Formula; Symmetry; Method; Remark; Result; measured
RhCeGe3; I4mm; r²SCAN; the magnetic order is undecided; "highest magnetic moment on any atom 0.96 μ_B; net magnetization 0.00 T; absolute value of the spin polarization at EF 0.0 %; E(lowest non-FM order) − E(FM) -3 meV per magnetic atom"; ordered moment = 0.45 μB (for Ce, powder neutron diffraction)
VNiO3; Cmcm; r²SCAN; -; atomic volume 13.5 Å³/atom; -